First-principles data

[DFT (PBE)] Ti4CrAs (P4/mcc): mean atomic volume = 16.3 Å^3/atom
[rigid-ion Morse (force field)] MgZn4O5 (P3m1), P3m1 order with 20% unlike pairs: mean atomic volume = 11.7 Å^3/atom
[PET-OMat-S (machine-learned potential)] MnSe (manganese monoselenide) (R-3m), at a pressure of 2 GPa: mean atomic volume = 19.0 Å^3/atom [experiment: MnSe (P63mc) at ambient pressure: volume 24.70 Å³/atom (diffraction)]
[DFT (PBEsol)] A-type Y2O3 (P-3m1), -1% biaxial strain in the (10-10) plane: mean atomic volume = 13.2 Å^3/atom [experiment: unstrained Y2O3 (Ia-3): volume 14.87 Å³/atom (diffraction)]
[DFT (PBE)] Ba4Hf3ZrO10S2 (P4mm), -1% biaxial strain in the (001) plane: mean atomic volume = 16.4 Å^3/atom
[PET-OMAD-S (machine-learned potential)] SnTiS4 (Imma), biaxially strained by +0.75% in the (100) plane: mean atomic volume = 21.3 Å^3/atom
[PET-MAD-S 1.6 (machine-learned potential)] HfN (P63/mmc), +0.8% uniaxial strain along [0001]: mean atomic volume = 11.6 Å^3/atom [experiment: unstrained HfN (Fm-3m): volume 11.53 Å³/atom (diffraction)]
[rev-vdW-DF2] SnSiTe2F2 (Pmn21): mean atomic volume = 26.8 Å^3/atom
[optB88-vdW] Ge2ZrTiO6 (R3m), uniaxial strain ε = -2.4% along [0001]: mean atomic volume = 13.3 Å^3/atom
[DFT (PBE)] Al7Cu3Co2Ru2 (P4mm), biaxially strained by +0.8% in the (001) plane: mean atomic volume = 13.0 Å^3/atom
[DFT (PBEsol)] Ni2GeSi (P21/m), at a pressure of 5 GPa: mean atomic volume = 12.1 Å^3/atom
[DFT (PBE)] SnGaCuAg5 (Pmm2): mean atomic volume = 17.7 Å^3/atom